Simulation summary

crystal; space group; theory; result; observed
rhombohedral AgAsSe2; R-3m; PBE+D3; "a-axis lattice constant 3.870 Å; cell parameter along the c axis 19.253 Å"; a = 3.915, c = 20.376 Å (diffraction)
LuN; Fm-3m; LDA; a-axis lattice constant 4.656 Å; a = 4.76 Å (powder)
tetragonal KAg2SbS4; I-42m; PBE; "a-axis lattice constant 6.784 Å; cell parameter along the c axis 9.256 Å"; a = 6.886, c = 8.438 Å (crystal structure determination)
monoclinic Tl2Hg3Te4; C2/c; r2SCANh; "a-axis lattice constant 13.052 Å; lattice parameter b 7.381 Å; cell parameter along the c axis 14.283 Å; lattice angle β 116.94 °"; -